At the HSE06 level, HgZnSeTe in R3m shows a calculated E$_{gap}$ of 0.64 eV. According to PBE+D3(BJ), AlB3N4 in P-6m2 (at 1 GPa) has a mean atomic volume of 10.3 Å^3/atom. At the PBE level, wurtzite GaN (keeping the AlN lattice) shows an elastic stiffness c33 of 450.5 GPa, an elastic stiffness c44 of 90.76 GPa, an isotropic Poisson ratio (VRH) of 0.323, a polycrystalline longitudinal elastic wave velocity v$_l$ of 7.822 km/s, a S-wave velocity of the polycrystalline material of 4.002 km/s and a Debye temperature from elastic constants of 607.1 K. In the lab, unstrained GaN (P63mc) shows a C44 of 105 GPa (single crystal, 300 K), a Poisson's ratio of 0.183 (298 K), a transverse speed of sound of 4.44 km/s (from the single-crystal elastic constants) and a Debye temperature of 600 K (298 K). In the lab, unstrained GaN (wurtzite, P63mc) shows a C33 of 398 GPa (single crystal, bulk) and a longitudinal speed of sound of 8 km/s. At the PBEsol level, In$_2$GaAlO$_6$ in P-6m2 ((0001) biaxial strain, ε = +0.5%) shows an a-axis lattice constant of 3.310 Å, a lattice constant c of 11.93 Å, a density ρ of 6.197 g/cm^3, an average nearest-neighbor distance ⟨d$_{NN}$⟩ of 1.965 Å, a distance from indium to the closest atom in its first coordination shell of 2.186 Å and a maximum distance from In to its first-shell neighbors of 2.187 Å. At the MACE-MPA-0 (machine-learned potential) level, Li$_8$O$_3$S in P-42m shows a mean atomic volume of 14.8 Å^3/atom. At the PBE+D3(BJ) level, Nb$_2$Mo$_2$S$_7$Se in P3m1 (remark: doubtful) shows an electronic DOS in a window of about ±0.4 eV centered on the Fermi energy of 0.359 states/eV per atom. According to HSE03, Cs$_2$Pb$_2$Cl$_3$Br$_3$ in P4mm has a calculated direct band gap of 2.060 eV. Experiment gives CsPbBr1.5Cl1.5 (alloy, Pnma) a band gap of 2.6 eV (diffuse reflectance). According to PBE+rVV10L, CsCl-type NbRu has a mean atomic volume of 15.9 Å^3/atom. In the lab, it shows a volume of 16.14 Å³/atom (diffraction). At the MACE-MPA-0 (machine-learned potential) level, ZnCdIn$_4$O$_8$ in F-43m shows a heat of formation of -1.63 eV atom⁻¹. At the HSE06 level, AuCuO in Cmme (at 6 GPa) shows a calculated direct band gap of 0.920 eV. At the WC level, wurtzite GaAs in P6$_3$mc shows a mean atomic volume of 23.1 Å^3/atom. When GaAs (F-43m) is measured, the volume is 22.59 Å³/atom (diffraction). At the WC level, AlB$_2$N$_3$ in Imm2 (+2.25% shear deformation between [010] and [001]) shows an orientationally averaged effective hole mass (harmonic average) of 0.772 mₑ, a strain energy of 3.290 meV/atom and a tangential stress of 6.438 GPa.